| Formula | Symmetry | System | Functional | Remark | Top optical phonon [cm-1] | measured |
|---|---|---|---|---|---|---|
| ordered Si0.5Ge0.5 | P3m1, no. 156 | (0001) biaxial strain, ε = +0.8% | PBE | without LO-TO splitting | 460 | Si0.5Ge0.5 (diamond-type random alloy, Fd-3m): highest zone-centre phonon = 490 cm⁻¹ (film, 300 K, Raman scattering) |
| Al2NP | P3m1, no. 156 | under biaxial strain of +2.4% in the (10-10) plane, other dimensions fixed | PET-MAD-S 1.6 (machine-learned potential) | without LO-TO splitting | 624 | - |
| Hg3STe2 | P3m1, no. 156 | - | PBEsol | without LO-TO splitting | 232 | - |
| ordered In0.5Ga0.5Te | P63mc, no. 186 | - | PBE+D3(BJ) | without LO-TO splitting | 244 | - |